SevenNet-l3i5 (machine-learned potential) run on Ta2TiGe2Si4 in C222 finished: V/N = 15.2 Å3/atom
DFT-PBEsol run on ordered In0.5Al0.5Sb in C2 finished: V/N = 31.8 Å3/atom
DFT-r2SCAN run on NaAgSc2Te3Se in P4/mmm finished: V/N = 25.4 Å3/atom
SevenNet-0 (machine-learned potential) run on Ge1 Pt6 Si2 in P-6 finished: V/N = 15.3 Å3/atom
PET-OMat-S+D3(BJ) (machine-learned potential) run on W3MoSe4Te4 in Pm finished: V/N = 22.4 Å3/atom
PET-OMat-S+D3(BJ) (machine-learned potential) run on ordered SnSe0.5S1.5 in P-3m1 finished: V/N = 23.6 Å3/atom
SevenNet-0 (machine-learned potential) run on BaCd2P2 in P-3m1 finished: V/N = 26.3 Å3/atom
DFT-PBE run on Nb1 V1 in Cmmm finished: V/N = 15.9 Å3/atom
DFT-PBEsol run on Ca1 H1 Li1 O4 Si1 in P21 finished: V/N = 10.7 Å3/atom
DFT-PBE run on ordered W0.5Mo0.5Si2 in P4/mmm finished: V/N = 13.7 Å3/atom
PBE+U run on AlGaZnO4 in Imma finished: V/N = 10.3 Å3/atom
DFT-PBE run on ordered Hf0.5Zr0.5Si0.5Ge0.5O4 in I-4 finished: V/N = 10.3 Å3/atom
DFT-PBE run on Ag1 Li1 Mg2 in Fm-3m finished: V/N = 18.6 Å3/atom
MACE-MPA-0 (machine-learned potential) run on ordered Al0.5Ga0.5P0.25As0.5Sb0.25 in Cm finished: V/N = 24.2 Å3/atom
PET-MAD-S 1.6 (machine-learned potential) run on ordered AlP0.5Sb0.5 in Cm finished: V/N = 24.6 Å3/atom
PET-MAD-S 1.6 (machine-learned potential) run on φ-AgIn2 in I4/mcm finished: V/N = 22.5 Å3/atom [measured: volume 22.17 Å³/atom (diffraction)]
DFT-PBEsol run on Ag1 Tl1 in Pm-3m finished: V/N = 21.7 Å3/atom
SevenNet-0 (machine-learned potential) run on Hf1 Mg2 O6 Sn1 in R3 finished: V/N = 11.6 Å3/atom
PET-OMat-S (machine-learned potential) run on Ir1 O8 Ru3 in P2/m finished: V/N = 10.7 Å3/atom
DFT-PBE run on Co1 Fe1 Ni1 Pt1 in R3m finished: V/N = 12.6 Å3/atom
DFT-r2SCAN run on Hg1 Mg1 S4 Se2 Zn4 in Cm finished: V/N = 22.1 Å3/atom
DFT-r2SCAN run on RbKBa3Sr3 in Pm finished: V/N = 66.3 Å3/atom
DFT-PBEsol run on zinc-blende GaP in F-43m finished: V/N = 20.1 Å3/atom [measured: volume 20.24 Å³/atom (diffraction)]
r2SCAN+rVV10 run on rock-salt PbSe in Fm-3m finished: V/N = 28.9 Å3/atom [measured: volume 28.71 Å³/atom (diffraction)]